DFT results

A Sb dopant on a Te site (6-fold site) in rhombohedral GeBi2Te4 (space group R-3m, rhombohedral) (1-in-16 replacement) was studied in rev-vdW-DF2, where its substitutional energy equals 0.94 eV.

hexagonal MgCsCl3 (11-20) (space group P63/mmc, hexagonal) (t_film = 7.4 Å) was studied in DFT (PBE), where its calculated Eg^dir equals 4.752 eV. In experiments on bulk MgCsCl3 (P63/mmc), the band gap is 8.5 eV.

A neutral Mg-on-Ge antisite in trigonal MgGeN2 (space group P3m1, trigonal) (relative to the pure elements, supercell of 36 atoms) was studied in RPBE (remark: doubtful: it includes the strain energy of another functional's geometry), where its ΔEf equals 0.40 eV.

Pd was studied in DFT-LDA, where its G_VRH equals 54.49 GPa, its VRH-averaged elastic modulus E equals 151.7 GPa, its C11 equals 269.7 GPa, its C12 equals 215.9 GPa, its C44 equals 87.08 GPa and its highest Γ-point phonon frequency of the simulation cell equals 237.9 cm-1. In experiments on it, the shear modulus is 48 GPa (polycrystal, 298 K), the Young's modulus is 112 GPa (fcc, 298 K), the C11 is 234 GPa, the C12 is 176 GPa (cubic, single crystal) and the C44 is 71.7 GPa (single crystal).

trigonal SnPb2S2Te (space group P3m1, trigonal) was studied in PET-MAD-S 1.6 (machine-learned potential), where its formation energy equals -0.54 eV/atom.

Within WC, a Cu dopant on a Co site (next to 4 Co, 4 Fe and 4 Ni) in tetragonal Ni3Co3FeMn (space group P-4m2, tetragonal) (16.7% Cu doping) is found to have a density of electronic states g(E) within roughly 0.4 eV on either side of the Fermi level of 1.107 states/eV per atom, a spin polarisation of the electronic states near the Fermi level of -9.36 %, a total magnetization of the cell of 21.42 μ_B and a max. atomic spin moment ms of 2.824 μ_B.

The (001) surface of ZnWO4 (space group P2/c) (5.0 Å film) was studied in HSE06@PBE, where its ionization energy equals 9.10 eV.

Within PET-OMAD-S+D3(BJ) (machine-learned potential), a 2D slab of trigonal ZrSSe (space group P3m1, trigonal) (1L) is found to have a formation energy of -1.34 eV/atom.

The (001) surface of rutile VO2 (space group P42/mnm) (4.2 Å film) was studied in SevenNet-l3i5 (machine-learned potential), where its surface energy σ equals 1.49 J m⁻².

tetragonal Zn2SiGeAs4 (space group I-4, tetragonal) was studied in PET-OMAD-S+D3(BJ) (machine-learned potential), where its transverse acoustic velocity vT in polycrystalline form equals 2.797 km s⁻¹ and its Debye temperature from elastic wave velocities equals 334.7 K.

Within DFT (PBE), a (110) slab of thortveitite (Sc2Si2O7) (t_film = 5.1 Å) (remark: doubtful: it includes the strain energy of another functional's geometry) is found to have a surface energy σ of 0.89 J m⁻².

Within DFT-LDA, a 2D slab of Al2SeS is found to have a CBM depth below vacuum of 4.26 eV.

Within AM05, a Ba dopant on a Cs site in rhombohedral CdCsF3 (space group R-3m, rhombohedral) (1 in every 8, with +3% equibiaxial strain parallel to (111) in the ordered crystal's frame) (remark: doubtful) is found to have a substitutional energy of -1.42 eV.

Within DFT (PBE), the (010) surface of α-HGaO2 (space group Pnma) (4.5 Å film) (remark: doubtful: it includes the strain energy of another functional's geometry) is found to have a surface energy σ of 1.21 J m⁻².

An Ag dopant on a Zn site in rhombohedral ZnSiSb2 (space group R3m, rhombohedral) (1-in-7 replacement) was studied in DFT-LDA, where its density of electronic states g(E) within roughly 0.4 eV on either side of the Fermi level equals 0.279 states/eV per atom.

Within DFT-LDA, a neutral Ni-on-C antisite in CaHfNi2C2 (space group P-4m2) (24-atom cell, from the pure elements) is found to have a ΔEf of 2.79 eV.